{"compound": "neodymium zirconium oxide", "space_group": "#227", "method": "HSE06+D3", "remark": "the highest polar mode's", "ν_TO(Γ) [cm⁻¹]": 518}
{"compound": "chalcopyrite magnesium silicon diphosphide", "method": "LAK", "E_f [eV atom⁻¹]": -0.54}
{"compound": "mixed-valence perovskite CsAuCl₃", "system": "r2SCAN+rVV10 optimized structure", "method": "r2SCANh", "calculated minimum vertical gap between the valence and conduction bands [eV]": 0.98}
{"compound": "CeRh₃", "space_group": "#221", "method": "vdW-DF2", "magnetic moment per atom [μ_B/atom]": 0.00}
{"compound": "1T-SnSe2", "space_group": "P-3m1", "method": "HSE06+D3", "a [Å]": 3.784, "cell parameter along the c axis [Å]": 5.962, "experiment": "a = 3.81, c = 6.133 Å (hexagonal layered, powder X-ray diffraction)"}
{"compound": "yttrium manganate", "space_group": "#185", "system": "DFT+U geometry obtained with the r2SCAN functional", "method": "HSE06", "calculated energy gap [eV]": 2.61, "experiment": "optical gap = 1.28 eV (hexagonal, single crystal, 298 K, absorption edge)"}
{"compound": "Magnéli phase tetravanadium heptoxide", "method": "vdW-DF-cx", "E_f [eV atom⁻¹]": -2.47, "experiment": "formation enthalpy = -2657 kJ/mol, or -2.503 eV/atom (298 K)"}
{"compound": "IrSe2", "space_group": "Pnma", "method": "r2SCAN+D3", "E_f [eV atom⁻¹]": -0.42}
{"compound": "KBiSe₂", "space_group": "#166", "method": "r2SCAN", "E_f [eV atom⁻¹]": -0.92}
{"compound": "orthorhombic strontium bismuth niobium oxide", "method": "B3LYP", "remark": "the highest polar mode's", "ν_TO(Γ) [cm⁻¹]": 874}
{"compound": "zinc-blende InAs", "space_group": "F-43m", "method": "r2SCAN0", "remark": "without LO-TO splitting", "ω_max(Γ) [cm⁻¹]": 219, "experiment": "highest zone-centre phonon = 216.3 cm⁻¹ (Raman line scan)"}
{"compound": "copper(I) tetrathiophosphate", "space_group": "#31", "method": "r2SCANh", "calculated energy gap [eV]": 2.19}
{"compound": "Ag2Nb(S2)(P2S6)", "space_group": "Pnma", "method": "LAK", "mean atomic volume [A^3/atom]": 22.6, "experiment": "volume = 20.92 Å³/atom (diffraction)"}
{"compound": "orthorhombic lithium indium disulfide", "method": "MS2", "E_f [eV atom⁻¹]": -1.01}
{"compound": "mercury monochloride", "space_group": "#139", "method": "r2SCAN+rVV10", "remark": "the highest polar mode's", "ν_TO(Γ) [cm⁻¹]": 223}
{"compound": "T′-phase neodymium copper oxide", "method": "HSEsol", "remark": "the highest polar mode's", "ν_TO(Γ) [cm⁻¹]": 531}
{"compound": "CsCl-type iron monoaluminide", "method": "r2SCAN, Reuss's bound, as under hydrostatic pressure", "K_0 [GPa]": 105, "experiment": "bulk modulus = 152 GPa (B2)"}
{"compound": "FeV₂O₄", "space_group": "#227", "method": "vdW-DF-cx", "mean atomic volume [A^3/atom]": 10.3, "experiment": "volume = 10.79 Å³/atom (diffraction)"}
{"compound": "fluorite-type AuGa₂", "method": "BLYP", "E_f [eV atom⁻¹]": -0.27}
{"compound": "chalcopyrite zinc germanium diarsenide", "method": "MS2", "a [Å]": 5.637, "cell parameter along the c axis [Å]": 11.127, "experiment": "a = 5.672, c = 11.153 Å (chalcopyrite, 298 K)"}
{"compound": "MoSi2-type Hf₂Cu", "space_group": "#139", "method": "vdW-DF2", "mean atomic volume [A^3/atom]": 19.9, "experiment": "volume = 18.64 Å³/atom (diffraction)"}
{"compound": "FeSi-type cobalt monosilicide", "method": "PBEsol", "modulus of elasticity in shear (isotropic) [GPa]": 128, "isotropic modulus of elasticity E [GPa]": 326, "isotropic Poisson ratio ν": 0.275, "C11 [GPa]": 407, "C12 [GPa]": 160, "C13 [GPa]": 160, "experiment": "C11 = 345.3 GPa (single crystal, 300 K), C12 = 131.3 GPa (single crystal, 300 K)"}
{"compound": "AgAuTe₄", "space_group": "#13", "method": "r2SCAN+D3", "E_f [eV atom⁻¹]": -0.08}
{"compound": "cubic zinc monosulfide", "method": "r2SCAN+D3", "calculated energy gap [eV]": 2.77, "experiment": "band gap = 3.67 eV (sphalerite)"}